When wurtzite CdTe in P63mc (-3% biaxial strain in the (0001) plane, other dimensions held) is calculated with PBE, the theoretical band gap is 0.72 eV. As measured, CdTe (P63mc) has a band gap of 1.47 eV (film, UV-Vis absorption). We ran PBE+D3 on InAlAsSb in Pm (+0.75% uniaxial strain along [100]) and found that its theoretical band gap is 0.00 eV. When LiCuO₂ in P3m1 (sheared by +1.8% between the [112̄0] and [0001] axes) is calculated with PBEsol, the theoretical band gap is 0.00 eV. When CSi₉ in R3m is calculated with r2SCAN, the theoretical band gap is 0.00 eV.